First-principles data

Calculations on WMoC (Pnc2) (+2% uniaxial strain along [100]) with RPBE yield a density of states within about 0.4 eV of the Fermi level of 0.530 states/eV per atom. Calculations on monoclinic Pt1 Si4 Ta3 (Pm) ((001)-plane biaxial strain: +1%) with PBEsol yield a longest distance from Pt to its first shell of neighbours of 2.401 Å and a strain normal to the (001) plane of -1.460 %. In experiments on Mg2Sn (Fm-3m), the volume is 25.73 Å³/atom (diffraction). Calculations on antifluorite Mg2Sn (Fm-3m) with LDA yield a volume of 24.6 Å³/atom. With vdW-DF, we obtain for tetragonal Ba3 Hf1 O9 Ti2 (P4mm) (remark: doubtful: it includes the strain energy of another functional's geometry) a formation energy of -3.48 eV/atom. When unstrained KTaO3 (Pm-3m) is measured, the volume is 12.69 Å³/atom (298 K, diffraction). With r2SCAN, we obtain for cubic KTaO3 ((001)-plane biaxial strain: -1%) a volume of 12.6 Å³/atom. Calculations on CdMnO2 (R-3m) (at 10 GPa) with PBE (remark: doubtful) yield a density of states within about 0.2 eV of the Fermi level of 0.165 states/eV per atom and a spin polarisation near the Fermi level of 84.25 %. With SCAN, we obtain for hexagonal La1 Na1 Pt10 (P6/mmm) a density of states within about 0.4 eV of the Fermi level of 0.596 states/eV per atom. Experiment gives HfN (cubic, Fm-3m) a density of 13.9 g/cm³. Calculations on HfN (P63mc) with PBEsol yield a density of 11.00 g/cm³, a mean distance to the nearest neighbour of 2.109 Å, a lattice constant a of 3.467 Å, a lattice constant c of 5.586 Å and a shortest distance from Hf to another atom of 2.109 Å. With vdW-DF-cx, we obtain for hexagonal K3Sb (P = 3 GPa) a lowest optical phonon at the zone centre (negative if imaginary) of 20.61 cm⁻¹. With AM05, we obtain for orthorhombic Fe1 O6 Ru1 Sb2 (Pmm2) (remark: doubtful) a net magnetic moment of 0.31 μB/atom. Calculations on Ga2SbP2As (Imm2) with PET-OMat-S (machine-learned potential) yield a formation energy of -0.09 eV/atom. Calculations on orthorhombic Hg2 Pd1 Zn1 (Pmm2) ((001)-plane biaxial strain: +1.5%) with PBEsol yield a longest distance from Hg to its first shell of neighbours of 3.132 Å and a strain normal to the (001) plane of -2.697 %. Calculations on orthorhombic Ge1 Si1 Ti1 Zr1 (Pmmm) with PBE yield a formation energy of -0.49 eV/atom. Calculations on orthorhombic Mo3 S8 W1 (Imm2) (uniaxial ε_[100] = +1.5%, ε⊥ = 0) with LDA yield a calculated band gap of 0.72 eV. With PBE+D3(BJ)-ATM+SOC, we obtain for HfZrVN3 (P3m1) (remark: doubtful) a volume of 10.7 Å³/atom. With HSE06@PBE, we obtain for triclinic H1 Na1 O7 P2 Zn1 (P-1) a calculated smallest direct gap of 6.505 eV.